compound & space group & case & theory & remark & result & expt. \\
\hline
wurtzite aluminum phosphide & No. 186 & Si substituting for P, substituted fraction x = 1/18 & PBE+D3(BJ) & doubtful & net spin moment of the cell 0.000 μB; largest spin moment on one atom 0.000 μB & - \\
indium antimonide (InSb) & - & thin (100)-oriented layer, ≈8 Å thick, Sb → P substitution at the outermost Sb sites & DFT (PBEsol) & - & calculated band gap 0.00 eV & - \\
wurtzite indium arsenide & - & - & PET-OMat-S (machine-learned potential) & - & volume 29.7 Å³/atom & InAs (F-43m): volume 27.79 Å³/atom (diffraction) \\
HfZr2TiSi4 & Pm & - & MACE-MPA-0 (machine-learned potential) & - & bulk modulus 153 GPa & - \\